Simulation summary

DFT (PBEsol) gives Rb6ICl5 (P-62m, hexagonal) a mean electronic relative permittivity of 2.496, a long-wavelength refractive index (mean over directions) of 1.580 and a birefringence (extraordinary less ordinary index) of 0.015.
r2SCAN meta-GGA predicts that Li2InAlSe4 (I-4) has a mean electronic relative permittivity of 4.976, a long-wavelength refractive index (mean over directions) of 2.231 and a birefringence (extraordinary less ordinary index) of 0.064.
r2SCAN meta-GGA gives SnSe (I4/m, tetragonal) a mean electronic relative permittivity of 7.996 and a long-wavelength refractive index (mean over directions) of 2.828. As measured, SnSe (Pnma) has an electronic permittivity of 16 (single crystal, along c, 295 K, far-infrared reflectance) and a refractive index of 3.595 (extrapolated to infinite wavelength).
EV93 gives Cd3ZnSe3Te (Pm) (remark: doubtful) a mean electronic relative permittivity of 6.533 and a long-wavelength refractive index (mean over directions) of 2.556.